C20H10N2 [P-1] | r2SCAN+D3(BJ) | average electron effective mass: 3.05 m₀
CuS [F-43m] | RPA@r2SCAN | formation enthalpy: -0.24 eV/atom; vs measured: CuS (P63/mmc): formation enthalpy -53.2 kJ/mol, or -0.276 eV/atom
Sc6CoZn5 [Immm] | SG4 | average DOS within approximately ±0.4 eV of the Fermi level: 0.716 states/eV per atom
MgV2O6 [P-31m] | GW (G0W0@r2SCAN) | theoretical minimum direct energy gap: 2.877 eV
BaAuGa [Pnma] | MS-PBEl | average DOS within approximately ±0.4 eV of the Fermi level: 0.510 states/eV per atom
In3Al2N2P3 [R3m], -2% biaxial strain parallel to (0001) | DFT (PBEsol) | strain energy per atom: 8.829 meV atom⁻¹ | average in-plane stress (tensile positive): -3.736 GPa
LuNiC2 [P4/nmm] | AM05 (remark: doubtful: it includes the strain energy of another functional's geometry) | formation enthalpy: -0.31 eV/atom
Cd6S5Se [R3m], 1 GPa | BLYP+D3(BJ) | average electron effective mass: 0.11 m₀
Mo2RhPt [Cmmm] | rev-vdW-DF2 | formation enthalpy: -0.25 eV/atom
PtCo3Al4 [P4/mmm], +1.5% uniaxial strain along [110] | revTPSS | theoretical energy band gap: 0.00 eV
Cs2AuBi [Cmcm] | DFT (PBEsol) | harmonic mean of the directional hole effective masses: 1.119 m₀ | Voigt–Reuss–Hill shear modulus: 4.25 GPa | VRH-averaged elastic modulus E: 11.44 GPa | Poisson's ratio νH in the Hill approximation: 0.347 | polycrystalline longitudinal sound velocity: 1.661 km/s
Zr2NiPd [Pmc2_1] | DFT (LDA) | average DOS within approximately ±0.2 eV of the Fermi level: 0.911 states/eV per atom
SnGe2C3Si2 [P1], -1.2% biaxial strain parallel to (001) | N12 | V/N: 13.7 Å³ per atom
Hf5Os4Co [P4/mmm], -3% biaxial strain parallel to (001) | SevenNet-l3i5 (machine-learned potential) | strain energy per atom: 18.37 meV atom⁻¹ | average in-plane stress (tensile positive): -6.027 GPa
CsScSe2 [C2/c] | SOGGA | harmonic mean of the directional hole effective masses: 1.302 m₀
Mn4NiC2As [P-6m2], -0.8% biaxial strain parallel to (11-20) | HISS | magnetic moment: 1.51 Bohr magnetons per atom
Ag2ZnSnS4 [I-42m] | r2SCANh | strong optical absorption onset E_onset at 10 μm⁻¹: 2.519 eV | 589 nm reflectivity: 21.22 % | optical constant n at 589 nm: 2.686 | optical constant k at λ = 589 nm: 0.226 | optical constant n at 193 nm: 2.424 | optical constant k at λ = 193 nm: 1.291
PbBiTe3 [P2_1/m] | r2SCAN+rVV10 | theoretical density: 7.702 g cm⁻³ | ⟨dNN⟩: 3.111 Å | lattice parameter a: 7.730 Å | b lattice parameter: 4.460 Å | unit-cell edge length c: 10.59 Å | conventional unit cell angle β: 109.3 °
CoNi2InSb [P-6m2], +0.75% uniaxial strain along [1-100] | DFT (PBEsol) | average DOS within approximately ±0.2 eV of the Fermi level: 0.883 states/eV per atom | strain energy per atom: 0.347 meV atom⁻¹ | σ_uniaxial (tensile > 0): 0.997 GPa
L12 Pt3Ag, uniaxial strain ε = +0.5% along [110] | WC | avg. Fermi velocity vF: 4.186 10⁵ m/s
La4In5S13 [Pbam] | DFT (r2SCAN) | V/N: 23.8 Å³ per atom; vs measured: volume 23.38 Å³/atom (diffraction)
CaAg6Ga2 [P4/mmm] | r2SCAN+SOC (remark: doubtful: the k-mesh, or the interpolation on it, may be too coarse) | average DOS within approximately ±0.2 eV of the Fermi level: 0.276 states/eV per atom
Ti3Mo4 [I4/mmm], -0.8% biaxial strain parallel to (001) | hybrid DFT (HSE06) | theoretical energy band gap: 0.00 eV
Pb2HgSnTe4 [P2/m] | DFT (LDA) | theoretical energy band gap: 0.00 eV